r2SCAN gives NiIrScMg (F4̄3m, no. 216) (remark: without LO-TO splitting) a top zone-centre optical mode of 316 1/cm.

rev-vdW-DF2 predicts that Pt₂HfSr (Cmmm, no. 65) has an electronic density of states near the Fermi level (within about 0.4 eV) of 0.544 states/eV per atom.

HSE06 predicts that sodium zinc antimonide (P6₃/mmc, no. 194) has a computed bandgap of 1.5 eV.

r2SCAN predicts that LaB2C2 (P4/mbm) has an a-axis length of 5.390 Å, a c of 4.000 Å, a density of 5.274 g/cm^3 and an average nearest-neighbor distance of 1.796 Å. Measurements on it find a = 5.402, c = 3.959 Å (diffraction).